Crystal; Symmetry; System; Method; Remark; Result; experiment
As1 Cl2 Th2; R-3m, rhombohedral; -; PBE; -; "density 6.49 g/cm^3; energy above the convex hull of competing phases 10 meV per atom; atomisation energy per atom 5.34 eV per atom; total DOS at the Fermi energy 0.41 per eV per atom"; -
Li1 P1 Rh1; F-43m, cubic; -; PBE; -; E_f -0.62 eV per atom; -
tungsten trifluoride; Pm-3m, cubic; transition: Néel; r²SCAN+U+rVV10 fit to orders; -; "Curie-Weiss temperature from energy mapping -455 K; magnon bandwidth from energy mapping 77 meV; magnon velocity from energy mapping 27.4 km s⁻¹"; -
ordered Na0.5Li0.5O2; C2, monoclinic; -; r2SCAN; -; E_f -0.88 eV per atom; -
S11 Se1 V6; Pm, monoclinic; -; r²SCAN+rVV10; -; atomic volume 18.0 Å3/atom; -
Li1 Rb1 Se1; P4/nmm, tetragonal; -; PBE; -; "density 3.49 g/cm^3; energy above the convex hull of competing phases -24 meV per atom; atomisation energy per atom 2.86 eV per atom"; -
potassium tetraperoxochromate(V); I-42m, tetragonal; -; r²SCAN+U; the magnetic order is undecided; "largest site-resolved magnetic moment 1.12 Bohr magnetons; net magnetization 0.07 T; energy of the lowest non-ferromagnetic order relative to the ferromagnetic state 0.0 meV per magnetic atom"; -
Al1 Fe8 Ge3; Pmm2, orthorhombic; -; r2SCAN; -; "density 7.57 g/cm^3; energy above the convex hull of competing phases 102 meV per atom; atomisation energy per atom 4.38 eV per atom; total DOS at the Fermi energy 0.51 per eV per atom"; -
Mg1 Ni1 O6 Te1; P-31c, trigonal; -; r²SCAN+U; -; magnetic moment 0.00 μ_B/atom; -
Cr1 Na1 O4 Rb1; Cc, monoclinic; -; r2SCAN; -; "density 2.88 g/cm^3; energy above the convex hull of competing phases 28 meV per atom; atomisation energy per atom 4.46 eV per atom"; -
Ba2 Bi1 H2 Na1; Pnma, orthorhombic; -; r2SCAN; -; energy above the convex hull of competing phases 106 meV per atom; -
C1 P3 V4; P63/mmc, hexagonal; -; r2SCAN; -; magnetic moment 0.00 μ_B/atom; -
As1 Sb2 Se2; C2/m, monoclinic; -; r²SCAN+rVV10; -; E_f -0.20 eV per atom; -
Li2 N3 Ta2; P63/mmc, hexagonal; -; r2SCAN; -; E_f -1.10 eV per atom; -
K1 Nb3 O10 Ra2; Cmcm, orthorhombic; -; HSE06; -; atomic volume 15.7 Å3/atom; -
η-AuSn4; Ccce; -; PBE; -; E_f -0.07 eV per atom; AuSn4 (Aea2): formation enthalpy -39.5 kJ/mol (by solution calorimetry)
rutile palladium(II) fluoride; P42/mnm, tetragonal; -; PBE0; -; "largest site-resolved magnetic moment 1.44 Bohr magnetons; net magnetization 0.00 T; energy of the lowest non-ferromagnetic order relative to the ferromagnetic state -73 meV per magnetic atom"; -
Cs1 In1 Sn2 Te6; P1, triclinic; -; r²SCAN+rVV10; -; magnetic moment 0.00 μ_B/atom; -
Cs1 Na1 Se3 Zr1; Cmcm, orthorhombic; -; r2SCAN; -; incompressibility 23 GPa; -
Br1 Cl5 Rb3 Sb1; P1, triclinic; -; HSE06; -; calculated VBM–CBM gap 4.06 eV; -
I2 Pb3 S2; R-3m, rhombohedral; -; rev-vdW-DF2; -; calculated isolated monolayer bandgap 1.28 eV; -
NbMnC2; P-6m2; -; PBE; -; magnetic moment 0.00 μ_B/atom; -
F3 H2 P1; P1, triclinic; element: P; r²SCAN, with a core hole; -; "average P 2p3/2 binding energy (core-hole method) 130.86 eV; ΔEB of P 2p3/2 (max − min over sites) 2.36 eV"; -
Ra3Ho4O9; R32; -; HSE06; 4f levels left out; calculated VBM–CBM gap 4.42 eV; -
Fe1 O2 Tl1; Ima2, orthorhombic; temperature: 800; PET-OMat; -; "mean linear thermal expansion coefficient from 300 to 800 K by molecular dynamics with a universal interatomic potential 26.5 ppm/°C; thermal expansion anisotropy (max − min over the cell axes) from 300 K to 800 K in MD with a universal interatomic potential 42.9 ppm/°C"; -
antifluorite silver telluride; -; -; HSE06; -; calculated minimum direct band gap 0.06 eV; -
pyrite-type CdS2; Pa-3, cubic; -; r²SCAN+rVV10; -; "shear modulus 28 GPa; modulus of elasticity 73 GPa"; -
Au1 I1 Te1; P21/c, monoclinic; -; PBE; -; atomic volume 37.7 Å3/atom; volume 32.36 Å³/atom (diffraction)
Cs3V7O16; R3m; -; r²SCAN+U; -; "density 3.36 g/cm^3; energy above the convex hull of competing phases 21 meV per atom"; -
Cs3 Pb4 Tl1; Cmcm, orthorhombic; -; DD-r²SCANH with spin-orbit coupling; -; calculated VBM–CBM gap 1.20 eV; -
K2 Na1 P3 Zn3; P-6m2, hexagonal; -; HSE06; -; atomic volume 23.4 Å3/atom; -
Li2 Mn1 S2; Fdd2, orthorhombic; -; r2SCAN; -; magnetic moment 0.00 μ_B/atom; -